{"compound": "HfSiO₄", "space_group": "F4̄3m", "method": "GGA-PBE", "theoretical band gap [eV]": 4.8, "observed": "HfSiO4 (amorphous): band gap 6.0 eV"}
{"compound": "ordered TlAlS₀.₅Se₁.₅", "space_group": "P3m1", "system": "-2.4% strain along the [11̄00] axis, no transverse cell relaxation", "method": "HSE06 hybrid DFT", "theoretical band gap [eV]": 1.3}
{"compound": "TlO₄Cl", "space_group": "F4̄3m", "system": "ε_biax = -1.5% in the (001) plane", "method": "HSE06 hybrid DFT", "theoretical band gap [eV]": 6.3}
{"compound": "ordered Mg₀.₇₅Zn₀.₂₅O", "space_group": "Cmmm", "method": "GGA-PBEsol", "theoretical band gap [eV]": 3.3}
{"compound": "La₂CoHfO₆", "space_group": "Fm3̄m", "system": "in the unit cell of La₂CoTiO₆", "method": "HSE06 hybrid DFT", "theoretical band gap [eV]": 0.0}
{"compound": "NbMoRuCo", "space_group": "Pmmm", "method": "TPSS", "theoretical band gap [eV]": 0.0}
{"compound": "MnPdF₄", "space_group": "Cmmm", "system": "treated as non-magnetic", "method": "GGA-PBEsol", "theoretical band gap [eV]": 0.0}
{"compound": "cubic perovskite PbTiO₃", "system": "input space group Pmmm, No. 47", "method": "HSEsol", "theoretical band gap [eV]": 2.6}
{"compound": "AlBN2", "space_group": "P3m1", "method": "GW (G0W0@PBE)", "theoretical band gap [eV]": 5.6}
{"compound": "SnBi₂Te₄", "space_group": "Fmmm", "method": "GGA-PBE", "theoretical band gap [eV]": 0.0}
{"compound": "MgHgZnTe₃", "space_group": "P3m1", "system": "ε_biax = -1.5% in the (0001) plane", "method": "PBE0@PBE", "theoretical band gap [eV]": 1.8}
{"compound": "FeB-type TiSi", "space_group": "Pnma", "system": "+3% biaxial strain in the (100) plane, other dimensions held", "method": "GGA-PBE", "theoretical band gap [eV]": 0.0, "observed": "unstrained TiSi (Pnma): band gap 0 eV (metallic, no gap)"}
{"compound": "ordered Hf₀.₇₅Zr₀.₂₅O₂", "space_group": "Amm2", "system": "under +5.4% shear between [010] and [100]", "method": "PBE0", "theoretical band gap [eV]": 6.5}
{"compound": "ordered W₀.₅Mo₀.₅Se₂", "space_group": "C2/m", "system": "-4.5% strain applied along the [010] axis", "method": "GFN1-xTB (tight binding)", "theoretical band gap [eV]": 1.0, "observed": "W0.5Mo0.5Se2 (monolayer, P63/mmc): optical gap 1.63 eV (monolayer, 12 K, photoluminescence)"}
{"compound": "W3MoO12", "space_group": "Pmm2", "system": "+0.8% uniaxial strain along [010]", "method": "PBE0@PBE", "theoretical band gap [eV]": 2.6}
{"compound": "ordered Sn₀.₁Si₀.₄Ge₀.₅", "space_group": "I4̄m2", "method": "GGA-PBEsol", "theoretical band gap [eV]": 0.2}
{"compound": "Al2ZrO5", "space_group": "Cmcm", "system": "+2.25% shear strain between [100] and [001]", "method": "PBE0@PBE", "theoretical band gap [eV]": 7.5}
{"compound": "HfZr2N3", "space_group": "P-3m1", "system": "-3% biaxial strain in the (0001) plane, other dimensions held", "method": "RPBE", "theoretical band gap [eV]": 0.0}
{"compound": "HfSeTe", "system": "two-dimensional crystal", "method": "HSE06 hybrid DFT", "theoretical band gap [eV]": 0.7}
{"compound": "La₂ScAlO₆", "space_group": "P4/mmm", "system": "8 GPa", "method": "B3LYP", "theoretical band gap [eV]": 4.9}
{"compound": "ordered CaW₀.₅Mo₀.₅O₄", "space_group": "C2", "method": "HSE06@PBE", "theoretical band gap [eV]": 5.1}
{"compound": "CaAl₂", "space_group": "Fd3̄m", "system": "in the unit cell of CaIr₂", "method": "PW91", "theoretical band gap [eV]": 0.0}
{"compound": "Sr₂TiPbO₆", "space_group": "I4/m", "method": "PBE+U", "theoretical band gap [eV]": 1.2}
{"compound": "TaWN₂", "space_group": "Imm2", "system": "under +2.25% shear between [100] and [001]", "method": "GGA-PBEsol", "theoretical band gap [eV]": 0.0}